DFT results

Compound & Space group & System & Method & Remark & Result & experimental value \\
\hline
tetragonal Ga2CuAg2 & I4mm, no. 107 & - & r2SCAN+rVV10 & - & mean density of states in a window of roughly ±0.2 eV centred on E_F 0.288 states/eV per atom & - \\
rhombohedral Al4N2PAs & R3m, no. 160 & +1.2% (11-20) biaxial strain & DFT-PBEsol & - & mean density of states in a window of roughly ±0.2 eV centred on E_F 0.144 states/eV per atom; energy relative to the unstrained structure 2.879 meV/atom; average in-plane stress (tensile positive) 2.508 GPa & - \\
TiV2TaSi4 & Pmm2 & - & BEEF-vdW & doubtful & mean density of states in a window of roughly ±0.2 eV centred on E_F 0.597 states/eV per atom & - \\
tetragonal MnBaAs & P4/nmm, no. 129 & at 4.5 GPa & HSEsol & doubtful: it relaxed to a cell whose proportions differ from the given one's by over 8% & mean density of states in a window of roughly ±0.2 eV centred on E_F 0.390 states/eV per atom; spin polarization P close to the Fermi level -82.83 %; elastic stiffness coefficient c11 105.6 GPa; elastic stiffness coefficient c12 23.86 GPa; elastic stiffness coefficient c13 32.31 GPa; elastic stiffness coefficient c33 83.00 GPa & - \\
tetragonal Al4CuCo3 & P4/mmm, no. 123 & +2.4% uniaxial strain parallel to [100] & AM05 & - & mean density of states in a window of roughly ±0.2 eV centred on E_F 0.443 states/eV per atom & - \\
tetragonal Al5Ni4Pt & P4/m, no. 83 & - & rSCAN & - & mean density of states in a window of roughly ±0.2 eV centred on E_F 0.385 states/eV per atom & - \\
monoclinic BiZnAg & C2/m, no. 12 & -1.2% (010) biaxial strain & DFT (LDA) & - & mean density of states in a window of roughly ±0.2 eV centred on E_F 0.264 states/eV per atom & - \\
monoclinic V2TaHfC4 & C2/m, no. 12 & - & DFT-r2SCAN & doubtful: the average over energy may be far from the value at the Fermi level itself, and can even change the other way & mean density of states in a window of roughly ±0.2 eV centred on E_F 0.429 states/eV per atom & - \\
Mg2TiHg & P4/mmm & - & WC & - & mean density of states in a window of roughly ±0.2 eV centred on E_F 0.890 states/eV per atom; mean magnitude of the group velocity on the Fermi surface 3.242 10⁵ m/s & - \\
tetragonal Pb2Ag2Sr & P4/nmm, no. 129 & - & DFT-PBEsol & doubtful & mean density of states in a window of roughly ±0.2 eV centred on E_F 0.515 states/eV per atom & - \\
In3GaP4 & R-3m & at 1.5 GPa & TASK & doubtful & mean density of states in a window of roughly ±0.2 eV centred on E_F 0.426 states/eV per atom & - \\
CoPt3 & Pm-3m & - & mTASK & - & mean density of states in a window of roughly ±0.2 eV centred on E_F 0.668 states/eV per atom; mean magnitude of the group velocity on the Fermi surface 4.773 10⁵ m/s; spin polarization P close to the Fermi level -8.50 %; highest spin moment of any atom 2.396 Bohr magnetons & ordered moment = 1.64 μB (L1_2 ordered, for Co, bulk, chemically ordered, polarized neutron scattering) \\
trigonal AgOsTaO6 & P312, no. 149 & - & optB88-vdW & - & mean density of states in a window of roughly ±0.2 eV centred on E_F 0.518 states/eV per atom; spin polarization P close to the Fermi level 16.00 %; highest spin moment of any atom 0.917 Bohr magnetons & - \\
Mg2Y6N & Fm-3m & - & WC & - & mean density of states in a window of roughly ±0.2 eV centred on E_F 1.180 states/eV per atom & - \\
1T-PtSe2 & P-3m1 & - & HSE06+D3(BJ) & - & mean density of states in a window of roughly ±0.2 eV centred on E_F 0.069 states/eV per atom & - \\
PtCo & R-3m & on the lattice of PtRu & DFT-PBEsol & - & mean density of states in a window of roughly ±0.2 eV centred on E_F 1.125 states/eV per atom; mean magnitude of the group velocity on the Fermi surface 3.815 10⁵ m/s; spin polarization P close to the Fermi level -66.00 %; highest spin moment of any atom 2.007 Bohr magnetons & PtCo (P4/mmm): ordered moment = 1.7 μB (for Co, on a powder) \\
trigonal Mo6NbTaTi & P312, no. 149 & -0.75% (0001) biaxial strain & v2-sregTM & - & mean density of states in a window of roughly ±0.2 eV centred on E_F 0.676 states/eV per atom & - \\
orthorhombic IrYGe2 & Cmcm, no. 63 & at 3 GPa & r2SCAN+SOC & - & mean density of states in a window of roughly ±0.2 eV centred on E_F 0.393 states/eV per atom & - \\
monoclinic Ni7Rh3 & C2/m, no. 12 & ε_biax = +2% in the (100) plane, all other strains zero & DFT-PBEsol & - & mean density of states in a window of roughly ±0.2 eV centred on E_F 1.681 states/eV per atom; spin polarization P close to the Fermi level -40.80 %; highest spin moment of any atom 0.718 Bohr magnetons; energy relative to the unstrained structure 13.81 meV/atom; average in-plane stress (tensile positive) 9.756 GPa & - \\
anti-CdI2-type dititanium monoxide & - & - & LDA (VWN) & - & mean density of states in a window of roughly ±0.2 eV centred on E_F 0.359 states/eV per atom; mean magnitude of the group velocity on the Fermi surface 3.826 10⁵ m/s & - \\
tetragonal GaAlCu2Rh2Ru2 & P4mm, no. 99 & - & DFT-HSE06 & - & mean density of states in a window of roughly ±0.2 eV centred on E_F 0.874 states/eV per atom & - \\
cubic Al7Ag & Fm-3m, no. 225 & - & vdW-DF & - & mean density of states in a window of roughly ±0.2 eV centred on E_F 0.325 states/eV per atom & - \\
rhombohedral Al2Ga2N3P & R3m, no. 160 & +1% (0001) biaxial strain & DFT-HSE06 & - & mean density of states in a window of roughly ±0.2 eV centred on E_F 0.034 states/eV per atom & - \\
tetragonal Pb2Mn2Ba & I4/mmm, no. 139 & - & PBEsol+SOC & - & mean density of states in a window of roughly ±0.2 eV centred on E_F 0.414 states/eV per atom; highest spin moment of any atom 3.649 Bohr magnetons; maximum absolute local orbital moment 0.077 Bohr magnetons & - \\